Formula; Symmetry; Case; Theory; Result; measured
In3AlSb4; R3m; -; PET-OMAD-S (machine-learned potential); mean atomic volume 33.1 Å3/atom; -
Mn2As5P3; P1; -; r2SCAN; As–neighbour distance averaged over the 4 closest atoms 2.381 Å; -
GaBP2; P3m1; (0001) biaxial strain, ε = +1.5%; r2SCAN; minimum optical phonon frequency ω_min at the Γ point (imaginary modes negative) 75.07 cm-1; -
cubic titanium monocarbide; -; +0.75% [001] uniaxial strain; MEAM (force field); mean atomic volume 10.8 Å3/atom; unstrained TiC (Fm-3m): volume 10.13 Å³/atom (diffraction)
Sn2C; I-4m2; -; PBEsol; D(E) averaged from about 0.2 eV below to about 0.2 eV above E_F 0.384 states/eV per atom; -
ScAl4Sb5; I-4; -; LDA; computed lowest direct band-gap energy E_dir 1.271 eV; -
Rb2AgInF6; Fm-3m; -; B1WC; computed VBM–CBM gap 3.34 eV; -
Sc2Te2Se; Cc; shear strain of +4.5% between the [010] and [001] directions; DSH; computed VBM–CBM gap 1.34 eV; -
LaLuPS; R3m; -; rMS-RPBEl; "D(E) averaged from about 0.2 eV below to about 0.2 eV above E_F 0.330 states/eV per atom; mean Fermi speed 6.932 10⁵ m/s"; -
LaCuSnS3; P2_1/m; +2% biaxial strain in (001), no Poisson relaxation; PBEsol; computed VBM–CBM gap 1.23 eV; -
RbKO; F-43m; -; RPA@r²SCAN; ΔH_f -1.15 eV per atom; -
Lu3TlC; Pm-3m; fixed La3TlC cell; rev-vdW-DF2; computed VBM–CBM gap 0.00 eV; -